Simulation summary

- hexagonal ThRhSb (space group P63mc, No. 186): r²SCAN ΔHf -1.09 eV atom⁻¹
- LiYSe2 (space group R-3m): HSE calculated VBM–CBM gap 2.39 eV
- vacancy-ordered double perovskite Rb2TeCl6 (space group Fm-3m): HSE calculated VBM–CBM gap 3.17 eV; vs measured: optical gap 2.38 eV (300 K, diffuse reflectance)
- orthorhombic Cs2MnV2O6Br2 (space group Cmm2, No. 35): r2SCAN+U ρ 3.89 g/cm3, energy relative to the most stable decomposition products 11 meV/atom
- tetragonal potassium aluminate (space group I-42d, No. 122): r²SCAN calculated min. direct gap 4.85 eV
- cubic LaNi4Sb12 (space group Im-3, No. 204): r²SCAN ΔHf -0.24 eV atom⁻¹
- orthorhombic SrPdO3 (space group Pnma, No. 62): r²SCAN calculated VBM–CBM gap 0.41 eV
- rocksalt cobalt monohydride, double counting: fixed, kelvin: 600: PBEsol+DMFT at 600 K with a fixed double counting magnetic-ion contribution to the states at the poorer edge of the DMFT gap (0 if there is no gap or a wide band sets it) 0.0 %, average long-lived magnetic moment of the Co atoms from DMFT 0.7 μ_B
- tetragonal BeB2S4 (space group I-4, No. 82): r²SCAN high-frequency dielectric constant ε∞ (r2SCAN) 6.16
- orthorhombic RbAgTe (space group Pmma, No. 51): r²SCAN net magnetization 0.00 μB/atom
- 1T-lithium vanadium disulfide: GGA-PBE ΔHf -1.12 eV atom⁻¹
- monoclinic Cs2P4O11 (space group C2, No. 5): an optimally tuned hybrid (PBE-based) tuned short-range Fock exchange fraction α 37.5 %, second central moment of the Wannier function used in the tuning procedure 1.04 Å²
- tetragonal ZrPS (space group P4/nmm, No. 129), NM calculation: r²SCAN atomic volume 17.0 Å^3/atom
- NbI3Br2 (space group C2/m): r2SCAN+D4 ΔHf -0.73 eV atom⁻¹
- CsLiAs2O6 (space group P1): HSE calculated VBM–CBM gap 5.23 eV
- tetragonal Sr2GaOsO6 (space group I4/m, No. 87): r²SCAN atomic volume 12.0 Å^3/atom
- rutile chromium dioxide (space group P42/mnm, No. 136): r²SCAN ΔHf -2.19 eV atom⁻¹; vs measured: formation enthalpy -598 kJ/mol, or -2.066 eV/atom (298 K)
- tetragonal Rb2NiAs2 (space group I4/m, No. 87): r²SCAN atomic volume 33.6 Å^3/atom
- orthorhombic Cs3VSe4 (space group Pnma, No. 62): HSE calculated min. direct gap 2.40 eV
- orthorhombic Zn2TaN3 (space group Cmc21, No. 36): GGA-PBE net magnetization 0.00 μB/atom
- cubic LiCu4FeO8 (space group F-43m, No. 216): r²SCAN maximum atomic magnetic moment μ_max 3.52 μ_B, magnetisation μ0M 0.25 T, energy of the lowest non-ferromagnetic order relative to the ferromagnetic state -153 meV per magnetic atom
- K2CuO2 (space group Immm): r²SCAN atomic volume 15.2 Å^3/atom
- tetragonal ordered W0.5Mo0.5F3 (space group P4/mmm, No. 123): HSE maximum atomic magnetic moment μ_max 1.70 μ_B, magnetisation μ0M 0.00 T, energy of the lowest non-ferromagnetic order relative to the ferromagnetic state -162 meV per magnetic atom
- monoclinic Ag2MgHfO4 (space group C2/m, No. 12): GGA-PBE ρ 7.16 g/cm3, energy relative to the most stable decomposition products 3 meV/atom, cohesive energy per atom 5.18 eV atom⁻¹